| Crystal | Space group | System | Functional | Remark | Result | measured |
|---|---|---|---|---|---|---|
| Sr2ZrTiO6 | P4/mmm | - | AM05 | doubtful | average electron effective mass 0.66 mₑ | - |
| purple plague (AuAl2) | Fm-3m | -0.75% uniaxial strain along [001] | DFT (PBE) | - | mean density of states in a window of roughly ±0.2 eV centred on EF 0.306 states/eV per atom; ⟨vF⟩ 10.87 10⁵ m/s; E_strained − E_unstrained 0.243 meV per atom; longitudinal stress in uniaxial tension (+) or compression (−) -0.539 GPa | - |
| orthorhombic CaCl2 | Pnnm | -1.2% biaxial strain in the (010) plane | PET-OMAD-S (machine-learned potential) | - | volume 27.4 Å³/atom | unstrained CaCl2 (Pnnm): volume = 28.09 Å³/atom (diffraction) |
| TaWMo2S8 | Pmm2 | +1.6% uniaxial strain along [001] | rSCAN | - | theoretical E_gap 0.00 eV | - |
| MgZnHfSnO6 | R3 | +2.4% uniaxial strain along [0001] | GW (G₀W₀@PBE) | - | theoretical minimum direct energy gap 4.949 eV | - |
| W2MoCo20C6 | Fm-3m | - | DFT (PBE) | - | volume 9.6 Å³/atom | - |
| Au3AsS3 | R3c | - | DFT (PBEsol) | - | density 8.791 g/cm^3; nearest-neighbor distance averaged over all atoms 2.314 angstrom; a-axis lattice constant 10.53 angstrom; lattice constant c 8.989 angstrom; ⟨dNN⟩ (Au site, 3-fold coordination) 2.597 angstrom | - |
| In3AlSb2As2 | C2 | - | HSE06 hybrid DFT | - | theoretical E_gap 0.59 eV | - |